Simulation summary

1. potassium fluoride (KF) (Fm-3m): r2SCAN+D3 C33 84.4 GPa, C44 12.0 GPa, C66 12.0 GPa; vs expt.: C44 = 12.5 GPa (single crystal, 300 K)
2. zircon-type ytterbium vanadate: DFT (PBE) net spin moment 0.17 μB/atom
3. tetragonal trilead tetraoxide, geometry optimized with r2SCAN: G0W0@HSE06 computed E_gap 2.80 eV; vs expt.: band gap = 2.1 eV (diffuse reflectance spectroscopy)
4. rock-salt sodium iodide, structure relaxed with r2SCAN+rVV10: r2SCAN+rVV10 with independent particles and r2SCAN+rVV10's gap, at 589 nm index of refraction 1.93, birefringence 0.000; vs expt.: refractive index = 1.77 (single crystal, at 589.3 nm)
5. galaxite (manganese(II) aluminate): HSE06 hybrid DFT spin magnetic moment of Mn 4.01 μ_B; vs expt.: ordered moment = 3.7 μB (spinel, for Mn, neutron diffraction)
6. Heusler Mn2VGa: revTPSS volume per atom 11.9 Å³/atom; vs expt.: volume = 14.15 Å³/atom (diffraction)
7. barium strontium titanium oxide Ba3Sr2Ti5O15 (C2/m): r2SCAN+D3 volume per atom 12.3 Å³/atom
8. helvite (Be3Mn4Si3O12S): r2SCAN+D4 length of lattice vector a 8.235 Å; vs expt.: a = 8.25 Å (helvine)
9. half-Heusler LiCdP (F-43m): rev-vdW-DF2 E_form -0.48 eV per atom
10. Cu12Sb4S13 (I-43m): HSE06 hybrid DFT E_form -0.31 eV per atom; vs expt.: formation enthalpy = -929 kJ/mol (at 298 K, by electromotive force measurements)
11. EuTiO3 (Pm-3m): HSE06+D3 rigidity modulus μ of the isotropic aggregate 130 GPa, aggregate Young's modulus 323 GPa, isotropic Poisson's ratio 0.241, C11 393 GPa, C12 116 GPa, C13 116 GPa; vs expt.: Young's modulus = 280 GPa (from the resonant ultrasound elastic moduli of Li et al.), C11 = 307.2 GPa (cubic perovskite, single crystal, 288 K, resonant ultrasound spectroscopy), C12 = 107.1 GPa (at 288 K, by resonant ultrasound spectroscopy, on a single crystal)
12. Ti2GaN (P63/mmc): PBE0 bulk modulus B 182 GPa; vs expt.: bulk modulus = 189 GPa (anvil cell compression)
13. spinel cobaltosic oxide: AM05 rigidity modulus μ of the isotropic aggregate 81.5 GPa, aggregate Young's modulus 218 GPa, isotropic Poisson's ratio 0.339, C11 328 GPa, C12 174 GPa, C13 174 GPa; vs expt.: shear modulus = 83.7 GPa (polycrystal, 295 K, resonant ultrasound spectroscopy), Young's modulus = 219 GPa (polycrystal, 295 K, resonant ultrasound spectroscopy), Poisson's ratio = 0.308 (polycrystal, 295 K, resonant ultrasound spectroscopy)
14. YbTe (Fm-3m): optB86b-vdW C33 118 GPa, C44 19.6 GPa, C66 19.6 GPa
15. spinel cadmium thiochromite (Fd-3m): B3LYP length of lattice vector a 10.427 Å; vs expt.: a = 10.21 Å (spinel)
16. η′-Cu6Sn5: AM05 rigidity modulus μ of the isotropic aggregate 44.2 GPa, aggregate Young's modulus 115 GPa, isotropic Poisson's ratio 0.299, C11 161 GPa, C12 64.0 GPa, C13 60.5 GPa; vs expt.: shear modulus = 32.68 GPa (293 K, from Young's modulus and Poisson's ratio measured in compression), Young's modulus = 94.4 GPa (ultrasonic pulse-echo), Poisson's ratio = 0.31 (ultrasonic pulse-echo)
17. strontium copper oxide SrCu2O2 (I41/amd): rev-vdW-DF2 volume per atom 14.7 Å³/atom
18. antifluorite dipotassium telluride: revTPSS volume per atom 46.5 Å³/atom; vs expt.: volume = 45.15 Å³/atom (diffraction)
19. Ca3 Cr2 O12 Si3 (Ia-3d): BEEF-vdW bulk modulus B 139 GPa; vs expt.: bulk modulus = 162 GPa (300 K, Brillouin scattering)
20. palladium thiophosphate (Pd3P2S8) (P-3m1): r2SCAN meta-GGA E_form -0.39 eV per atom
21. pyrite-type nickel diselenide: r2SCAN0 volume per atom 19.0 Å³/atom; vs expt.: volume = 17.67 Å³/atom (diffraction)
22. CrB-type niobium monoboride: r2SCAN0 length of lattice vector a 3.277 Å, unit cell dimension b 8.699 Å, c-axis length 3.157 Å; vs expt.: a = 3.297, b = 8.722, c = 3.165 Å (on the paper's own axes)
23. NbBr5 (P-1): PBE0 computed min. direct gap 3.47 eV
24. K4Nb2S11 (Pca21), on the r2SCAN+rVV10 structure: r2SCAN with spin-orbit coupling computed E_gap 1.63 eV
25. A15 Nb3Al (Pm-3n): PBE+D3 P-wave velocity 5.52 km s⁻¹, transverse acoustic velocity 2.34 km s⁻¹, Θ_D 295 K; vs expt.: longitudinal speed of sound = 5.76 km/s (polycrystal, 300 K), Debye temperature = 272 K (calorimetric, low-temperature specific heat)
26. Cd1 Ge1 Li2 S4 (Pmn21): BLYP computed E_gap 2.00 eV; vs expt.: band gap = 3.15 eV
27. CrB-type scandium monosilicide: DFT (PBEsol) unit cell dimension b 9.823 Å, c-axis length 3.640 Å; vs expt.: a = 3.988, b = 9.882, c = 3.659 Å (powder, experimental cell quoted from ICSD 42946, on the paper's own axes)
28. rock-salt europium sulphide (Fm-3m): DFT (PBEsol) (remark: without LO-TO splitting) maximum zone-center phonon frequency (no LO-TO splitting) 221 cm-1; vs expt.: zone-centre TO phonon = 178 cm⁻¹ (300 K)
29. gamma titanium monoaluminide: BEEF-vdW length of lattice vector a 2.819 Å, c-axis length 4.071 Å; vs expt.: TiAl (tetragonal P4/mmm): a = 2.831, c = 4.067 Å (phase in multiphase Ta-doped Ti-Al alloy, XRD Rietveld refinement)
30. tetragonal LaOCl (P4/nmm): vdW-DF2 volume per atom 21.0 Å³/atom; vs expt.: volume = 19.46 Å³/atom (diffraction)
31. Bi1 Cd1 Cl1 O2 (P21/m): B3LYP (remark: it relaxed far from the starting structure) computed E_gap 4.26 eV
32. intermetallic LuAu2 (I4/mmm): vdW-DF2 volume per atom 22.4 Å³/atom